Simulation summary

Calculations on Pd2Cu3Zn4In (R3m) with DFT-r2SCAN yield a density of 9.25 g/cm³, an energy of cohesion of 3.06 eV/atom and a density of states at the Fermi energy of 0.27 per eV per atom.
With DFT-r2SCAN, we obtain for rhombohedral Ca2NH (No. 166) (gap: HSE06, wavelength: 589, thickness: 500) a theoretical Kane energy at the minimum direct band gap of 0.02 eV.
Calculations on trigonal Al5Sb3Te2 (No. 156) with r2SCAN+rVV10 yield a total magnetic moment per atom of 0.0 μB per atom.
Calculations on tetragonal Sn2Ca2SrBa (No. 99) with DFT-HSE06 yield a theoretical E_g (direct) of 0.85 eV.
Calculations on orthorhombic Co2NbYGe2Si2 (No. 51) with DFT-r2SCAN yield a total magnetic moment per atom of 0.0 μB per atom.
With DFT-r2SCAN, we obtain for rhombohedral CuPN2 (No. 166) a density of 5.69 g/cm³, a formation energy with respect to competing phases of 163 meV atom⁻¹ and an energy of cohesion of 4.33 eV/atom.
Calculations on orthorhombic TaYO4 (No. 36) with DFT-r2SCAN yield an atomic volume of 13 Å3/atom. Experimentally, TaYO4 (P2/c) has a volume of 12.22 Å³/atom (diffraction).
With derived from perturbation theory for the dielectric response (r2SCAN), we obtain for rhombohedral Mo2O6·H2O (No. 146) a maximum principal refractive index n_max of 2.13 and a largest principal Born effective charge of Mo of 10.00 e.
Calculations on tetragonal TlLiSb2 (No. 123) with r2SCAN+rVV10 yield a density of 7.49 g/cm³, an energy of cohesion of 2.59 eV/atom and a density of states at the Fermi energy of 0.297 per eV per atom.
With r2SCAN+rVV10, we obtain for rhombohedral MgCN2 (No. 166) a density of 2.48 g/cm³, a formation energy with respect to competing phases of -324 meV atom⁻¹ and an energy of cohesion of 5.57 eV/atom.
Calculations on tetragonal Sn2KI5 (No. 140) with r2SCAN+rVV10 (remark: or more) yield an electron effective mass in the heaviest direction of 50 m_e.
Calculations on La2RuGe (Amm2) with DFT-PBE yield a density of 7.36 g/cm³, a formation energy with respect to competing phases of 66 meV atom⁻¹, an energy of cohesion of 5.27 eV/atom and a density of states at the Fermi energy of 0.64 per eV per atom.